{"compound": "wurtzite indium nitride", "space_group": "P6₃mc", "method": "HSE06+D3(BJ)", "calculated band gap [eV]": 0.8, "lab value": "band gap 0.7 eV (approximate)"}
{"compound": "β-mercury sulfide", "space_group": "F-43m", "system": "(110) slab, 10.4 Å thick layer", "method": "DFT (r2SCAN)", "mean distance to the nearest neighbour [Å]": 2.517, "distance between the film's outermost nuclei [Å]": 8.713, "shortest distance between two atoms [Å]": 2.485}
{"compound": "PdNiGe2", "space_group": "Pmn21", "method": "PET-OMat-S (machine-learned potential)", "bulk modulus [GPa]": 122}
{"compound": "Al₃Bi₂GaPSb", "space_group": "Cm", "method": "hybrid DFT (HSE06)", "remark": "doubtful: it includes the strain energy of another functional's geometry", "energy of mixing from Ga4PBi2Sb and Al4PBi2Sb in the I-42m structure [meV/atom]": 1.822}
{"compound": "InGaSeTe", "system": "neutral Te vacancy in a sheet, 36-atom cell, from the pure elements", "method": "DFT (PBEsol)", "formation energy [eV]": 0.8}
{"compound": "thorite (thorium silicate)", "system": "(110) slab, 10.1 Å thick layer", "method": "DFT (PBEsol)", "ionization potential [eV]": 7.1}
{"compound": "C15 Cr₂Nb", "space_group": "Fd-3m", "method": "DFT (PBE)", "lattice constant a [Å]": 6.946, "lab value": "a = 6.99 Å"}
{"compound": "ordered PdGe₀.₅Si₀.₅", "space_group": "Pmc2₁", "system": "Zn-for-Si substitution, 1/8 substitution", "method": "DFT (r2SCAN)", "density of states within about 0.4 eV of the Fermi level [states/eV per atom]": 0.256}
{"compound": "Ge₂HfSi₂Ti", "space_group": "C2", "system": "(100) slab, 8.8 Å thick layer", "method": "DFT (PBE)", "mean distance to the nearest neighbour [Å]": 2.582, "distance between the film's outermost nuclei [Å]": 6.821, "shortest distance between two atoms [Å]": 2.417}
{"compound": "boron nitride", "space_group": "P-6m2", "system": "sheet, 4L", "method": "HSE06@PBE", "remark": "doubtful", "electron affinity [eV]": 1.0, "lab value": "BN (cubic, F-43m): electron affinity -0.3 eV"}
{"compound": "CsCl-type MnV", "system": "neutral vanadium-site vacancy, cell size N_atoms = 32", "method": "PW91", "remark": "doubtful: the average over energy may be far from the value at the Fermi level itself, and can even change the other way", "density of states within about 0.4 eV of the Fermi level [states/eV per atom]": 0.653}
{"compound": "GeO₅SrTi", "space_group": "P2₁/c", "system": "vanadium-for-Ge substitution, 1/4 substitution", "method": "DFT (PBEsol)", "substitution energy [eV]": -1.6}
{"compound": "rorisite (CaClF)", "space_group": "P4/nmm", "method": "DFT (r2SCAN)", "mean electron effective mass [electron masses]": 0.65}
{"compound": "AlGaIn₂P₄", "space_group": "P3m1", "system": "(11-20) slab, 8.1 Å thick layer", "method": "HSE06@PBE", "electron affinity [eV]": 3.5}
{"compound": "Mg3CdZn2O6", "space_group": "P3m1", "method": "PBE+D3(BJ)", "calculated widest gap near the Fermi level [eV]": 1.058, "calculated gap between filled and empty levels [eV]": 1.058}
{"compound": "MgFe2O3", "space_group": "I4/mmm", "system": "(001) surface, 6.4 Å film", "method": "PET-OMat-S (machine-learned potential)", "surface energy [J/m²]": 0.6}
{"compound": "platinum digermanide", "space_group": "Pnnm", "system": "neutral antisite Pt on the Ge sublattice, 24-atom supercell, Ge-rich conditions", "method": "DFT (PBEsol)", "formation energy [eV]": 2.2}
{"compound": "N₆Ti₅Zr", "space_group": "C2/m", "system": "(010) slab, 4.6 Å thick layer", "method": "r2SCAN+rVV10", "remark": "doubtful: it includes the strain energy of another functional's geometry", "surface energy [J/m²]": 3.4}
{"compound": "cupric oxide", "space_group": "P4₂/mmc", "system": "neutral Cu-site vacancy, 32-atom supercell, O-rich conditions", "method": "DFT (PBEsol)", "formation energy [eV]": 0.1}
{"compound": "ordered Cd₀.₅Zn₀.₅O", "space_group": "P3m1", "method": "DFT (PBE)", "bulk modulus [GPa]": 103}
{"compound": "NNbTa", "space_group": "P31m", "method": "DFT-LDA", "density of states within about 0.4 eV of the Fermi level [states/eV per atom]": 0.403}
{"compound": "Mo₄SSe₃Te₄", "space_group": "P3m1", "system": "Ta-for-Mo substitution (next to 6 Te), 1/16 substitution", "method": "r2SCAN+rVV10", "calculated gap between filled and empty levels [eV]": 0.034}
{"compound": "VNbC2", "space_group": "P-6m2", "system": "N substituting for C, 1 in 18", "method": "DFT (r2SCAN)", "remark": "doubtful", "net spin moment of the cell [μB]": 10.35}
{"compound": "Au₂LaSi₂", "space_group": "I4/mmm", "system": "(100) slab, 8.8 Å thick layer", "method": "DFT (PBE)", "work function [eV]": 4.0}
{"compound": "SSe₂Zn₃", "space_group": "P3m1", "system": "(11-20) slab, 4.0 Å thick layer", "method": "PBE+D4", "calculated smallest direct gap [eV]": 2.540}
{"compound": "HLi₄P", "space_group": "I4₁/a", "system": "(001) slab, 12.1 Å thick layer", "method": "WC", "electron affinity [eV]": 2.1}
{"compound": "Fe4PbAs", "space_group": "P4mm", "method": "DFT (PBE)", "density of states within about 0.4 eV of the Fermi level [states/eV per atom]": 0.782, "spin polarisation near the Fermi level [%]": -20.98, "largest spin moment on one atom [μB]": 2.522}
{"compound": "tetragonal scheelite BiVO4", "space_group": "I41/a", "system": "(001) surface, 8.7 Å film", "method": "DFT (PBEsol)", "electron affinity [eV]": 5.3}
{"compound": "ScV2N2Br", "space_group": "P-6m2", "system": "(11-20) surface, 9.4 Å film", "method": "DFT (PBE)", "mean distance to the nearest neighbour [Å]": 2.070, "distance between the film's outermost nuclei [Å]": 9.947, "shortest distance between two atoms [Å]": 1.843}
{"compound": "Ta3NbO10", "space_group": "Amm2", "system": "H substituting for O (site 3 of 6), 1 in 20", "method": "DFT (r2SCAN)", "remark": "doubtful", "net spin moment of the cell [μB]": 0.155, "largest spin moment on one atom [μB]": 0.021}
{"compound": "In3Al3As5P", "space_group": "Cm", "method": "DFT (PBEsol)", "mean electron effective mass [electron masses]": 0.07}
{"compound": "Ga4TeSe2S", "space_group": "R3m", "method": "PBE+D3(BJ)", "lattice constant a [Å]": 3.824, "lattice constant c [Å]": 47.53}